First-principles data

r²SCAN+rVV10, averaged at 300 K run on SnNiScLi (space group F4̄3m) finished: avg. m_h* = 0.41 mₑ
DFT-HSE06 run on Ta₂Hg₂O₇ (space group Imma) finished: calculated band gap E_g = 2.01 eV; vs lab value: Ta2Hg2O7 (Fd-3m): band gap 1.8 eV (n-type electrode)
DFT-r2SCAN run on HfLuKSe₄ (space group P2/m) finished: average volume per atom = 30.4 Å3/atom
r²SCAN+rVV10 run on δ-aluminum oxyhydroxide (space group Pmn2₁) finished: ρ = 3.57 g/cm^3, energy relative to competing phases = 26 meV atom⁻¹; vs lab value: density 3.533 g/cm³ (δ)
DFT-r2SCAN run on SrNiIn4 (space group Cmcm) finished: average volume per atom = 23.5 Å3/atom
DFT-r2SCAN run on Ni₂TbGe₂ (space group I4/mmm) finished: heat of formation = -0.73 eV per atom
DFT-r2SCAN run on Mg2Cu2GeSi (space group P4mm) finished: r2SCAN square-wire resistivity ρ (w = 8 nm, T = 300 K) = 18.5 uOhm cm
r²SCAN+rVV10 run on K₂CsP₁₁ (space group C2) finished: ρ = 2.23 g/cm^3, atomisation energy per atom = 3.33 eV per atom
rev-vdW-DF2 run on 3R-indium monoselenide finished: heat of formation = -0.49 eV per atom; vs lab value: formation enthalpy -118 kJ/mol, or -0.6115 eV/atom (rhombohedral, 298 K)
DFT-r2SCAN run on chalcopyrite copper gallium diselenide finished: average volume per atom = 21.9 Å3/atom; vs lab value: volume 21.76 Å³/atom (293 K, diffraction)
DFT-HSE06 run on LaLuO3 (space group Pnma) finished: calculated smallest valence-to-conduction band separation at the same k-point = 6.37 eV; vs lab value: optical gap 5.6 eV (at an unstated temperature, on a single crystal)
DFT-HSE06 run on Rb₂C₄O₈ (space group C2/m) finished: calculated band gap E_g = 4.73 eV
DFT-r2SCAN run on Zn₃Mg₂Si₄As₉ (space group P1), NM calculation finished: average volume per atom = 22.4 Å3/atom
DFT-r2SCAN run on AuNa₃ (space group Fm3̄m) finished: average volume per atom = 23.8 Å3/atom
DFT-PBE run on PtNbP (space group P6̄m2) finished: total magnetic moment per atom = 0.00 Bohr magnetons per atom
DFT-r2SCAN run on LaCd2SbO6 (space group R3) finished: optical dielectric constant calculated with r2SCAN = 4.24
r²SCAN+rVV10 run on RbSc5Te8 (space group C2/m) (remark: without LO-TO splitting) finished: top zone-centre optical mode = 271 cm^-1
the Bethe-Salpeter equation (on r²SCAN's bands) run on TaLiO₂F₂ (space group I4̄m2), gap: G0W0 finished: BSE-calculated electron–hole binding energy of the lowest-lying spin-singlet exciton = 0.878 eV, energy of the first bright exciton relative to the lowest singlet exciton = 0.000 meV, total oscillator strength per unit volume of the lowest-energy bright exciton = 5.53 per nm³, first bright exciton's oscillator strength in its most strongly absorbed polarisation = 8.3 per nm³, singlet–triplet exchange splitting of the lowest exciton = 99.4 meV
r²SCAN with independent particles and HSE06's gap run on foordite tin niobate finished: high-frequency dielectric constant ε_∞ in the independent-particle approximation = 5.94, polarization-dependent absorption edge shift = 0.22 eV, maximum theoretical power conversion efficiency (PCE) of a solar absorber layer 500 nm thick = 9.3 %, linear absorption coefficient at a wavelength of 589 nm = 0.00 per μm
r²SCAN+rVV10 run on GeSbTe (space group P-3m1) finished: total magnetic moment per atom = 0.00 Bohr magnetons per atom
PBEsol, harmonic run on Au₄BaK (space group P6/mmm) finished: lowest Γ-point optical phonon frequency (PBEsol, negative if imaginary) = 39 cm^-1, highest zone-centre vibrational frequency in PBEsol neglecting LO–TO splitting = 133 cm^-1, lowest cell-doubling zone-boundary phonon frequency from PBEsol (imaginary frequencies given as negative) = 17 cm^-1, largest imaginary phonon frequency from PBEsol (shown as negative, 0 if none) = 0 cm^-1, maximum phonon frequency (PBEsol) = 133 cm^-1, mean vibrational frequency calculated with the PBEsol functional = 79 cm^-1
an optimally tuned hybrid (PBE-based) run on CdKSb (space group P6₃/mmc) finished: tuned amount of Fock exchange in the short range = 31.8 %, mean-square spread of the Wannier orbital chosen for optimal tuning = 4.24 Å²
vdW-DF-cx run on CuBO₂ delafossite finished: ρ = 5.83 g/cm^3
PBEsol, Reuss's bound at 300 K run on Ga₅Ni (space group I4/mcm) finished: PBEsol Reuss bulk modulus K_R at 300 K = 82 GPa